Computed values

## ordered ZnSe0.5Te0.25S0.25 (100) surface (I-42m, #121), 8.5 Å thick layer
DFT (r2SCAN) results
conduction band minimum below the vacuum level: 3.8 eV

## ordered InP0.6As0.4 (010) surface (Cm, #8), 8.6 Å thick layer
PBE+D3(BJ) results
conduction band minimum below the vacuum level: 3.8 eV

## ordered Si0.5Ge0.5 (100) surface (Pmma, #51), slab thickness 9.8 Å, H-passivated
HSEsol results
conduction band minimum below the vacuum level: 3.3 eV

## HfSSe, neutral Se-on-S antisite defect in a sheet, periodic cell with 36 atoms
hybrid DFT (HSE06) results
conduction band minimum below the vacuum level: 5.0 eV

## In3Ga3SeS2Te3, nanosheet
DFT-PBEsol results
remark: doubtful
conduction band minimum below the vacuum level: 4.5 eV

## wurtzite CdS (P63mc), (10-10) surface, 10.9 Å film
PBE0@PBE results
conduction band minimum below the vacuum level: 4.0 eV
measured: CdS (P63mc): electron affinity = 4.8 eV (single crystal, photoemission)

## SnO2 (P42/nmc), (100) surface, 10.8 Å film
DFT (r2SCAN) results
conduction band minimum below the vacuum level: 6.2 eV
measured: SnO2 (rutile, P42/mnm): electron affinity = 4.5 eV (approximate, from conduction band minimum versus vacuum)

## Ga2Al3NP4 (010) surface (Cm, #8), 7.4 Å thick layer
HSE06@PBE results
conduction band minimum below the vacuum level: 3.8 eV

## ordered AlP0.4As0.6 (11-20) surface (R3m, #160), 6.0 Å thick layer
AM05 results
conduction band minimum below the vacuum level: 5.0 eV

## Ga2TeSe (R3m), sheet, 2 layers
DFT (LDA) results
remark: doubtful
conduction band minimum below the vacuum level: 4.2 eV

## GeSiO4 (Cmmm), (010) surface, 9.3 Å film
DFT (LDA) results
conduction band minimum below the vacuum level: 6.1 eV

## Sr2MgB2O6 (100) surface (C2/m, #12), 8.0 Å thick layer
r2SCAN+rVV10 results
conduction band minimum below the vacuum level: 0.8 eV

## LaOBiTe2 (110) surface (P4/nmm, #129), 8.5 Å thick layer
DFT (r2SCAN) results
conduction band minimum below the vacuum level: 4.0 eV

## Na2CdSnSe4 (010) surface (C2/m, #12), 4.0 Å thick layer
PBE0@PBE results
conduction band minimum below the vacuum level: 2.9 eV

## magnesium oxide (001) surface (Fm-3m, #225), 12.6 Å thick layer
DFT (r2SCAN) results
conduction band minimum below the vacuum level: 1.1 eV
measured: MgO (Fm-3m): electron affinity = 1.2 eV

## ordered GeS0.5Se0.5 (Pmc2_1, #26), nanosheet, 3 layers thick
HSE06@PBE results
remark: doubtful
conduction band minimum below the vacuum level: 3.3 eV

## ordered In0.5Ga0.5Se (P6_3mc, #186), nanosheet, 1-layer slab
HSE06@PBE results
remark: doubtful
conduction band minimum below the vacuum level: 4.1 eV

## ordered MoS1.5Te0.5, nanosheet
DFT (r2SCAN) results
conduction band minimum below the vacuum level: 4.1 eV

## ordered Mg0.75Zn0.25O (11-20) surface (P3m1, #156), 4.9 Å thick layer
DFT-PBE results
conduction band minimum below the vacuum level: 3.1 eV

## ordered Mg0.8Zn0.2O (100) surface (C2/m, #12), 8.6 Å thick layer
DFT-PBEsol results
conduction band minimum below the vacuum level: 4.3 eV

## α-cristobalite silica (001) surface (P4_12_12, #92), 8.7 Å thick layer
r2SCAN+D3(BJ) results
conduction band minimum below the vacuum level: 4.3 eV
measured: SiO2 (amorphous): electron affinity = 0.9 eV (300 K, approximate)

## BaCdPF (P4/nmm), (100) surface, 6.6 Å film
DFT (r2SCAN) results
conduction band minimum below the vacuum level: 2.7 eV

## CdZnO2 (R3m), (11-20) surface, 5.1 Å film
DFT-PBE results
conduction band minimum below the vacuum level: 4.6 eV

## NaSb (001) surface (P2_1/c, #14), 11.0 Å thick layer
DFT (r2SCAN) results
conduction band minimum below the vacuum level: 2.4 eV

## ordered In0.5Al0.5N (100) surface (Pna2_1, #33), 5.8 Å thick layer
DFT-PBE results
conduction band minimum below the vacuum level: 4.1 eV

## Pb4SnTe5 (R-3m), (11-20) surface, 4.5 Å film
DFT-PBEsol results
conduction band minimum below the vacuum level: 3.7 eV

## Pr2O3 (P-3m1), (0001) surface, 5.9 Å film
DFT (r2SCAN) results
conduction band minimum below the vacuum level: 3.3 eV
measured: Pr2O3 (phase not stated): electron affinity = 2.5 eV

## NaZnP (100) surface (P4/nmm, #129), 6.0 Å thick layer
PBE+D3(BJ) results
conduction band minimum below the vacuum level: 3.4 eV

## ordered Sn0.5Si0.5O2 (100) surface (Pmn2_1, #31), 6.0 Å thick layer
HSE06+D3(BJ) results
remark: doubtful: the cells may differ in a second way, such as a distortion that only some of them made, so their differences needn't come from the stated change
conduction band minimum below the vacuum level: 6.0 eV

## Ga3AsSb2 (010) surface (Imm2, #44), 6.3 Å thick layer
DFT-PBE results
conduction band minimum below the vacuum level: 4.7 eV

## KMgNiO6I (11-20) surface (P312, #149), 10.4 Å thick layer
hybrid DFT (HSE06) results
conduction band minimum below the vacuum level: 5.2 eV

## barium zinc fluoride (110) surface (Cmc2_1, #36), 8.0 Å thick layer
RPBE results
conduction band minimum below the vacuum level: 0.7 eV